Benchmark for Ba2UO2(PO4)2 (C2/m)

### Volume
| source | value | notes |
|---|---|---|
| GGA-PBEsol | 15.42 Å³/atom | calculated |
| GGA-PBE | 16.32 Å³/atom | calculated |
| r²SCAN | 15.68 Å³/atom | calculated |
| HSE | 15.89 Å³/atom | calculated |
| HISS | 15.66 Å³/atom | calculated |
| LDA+U | 14.75 Å³/atom | calculated |
| r2SCAN+D3(BJ)-ATM | 15.47 Å³/atom | calculated |
| MACE-MPA-0 (machine-learned potential) | 16.41 Å³/atom | calculated |
| PET-MAD-S 1.6 (machine-learned potential) | 15.59 Å³/atom | calculated |
| lab | 15.35 Å³/atom | 293 K, diffraction |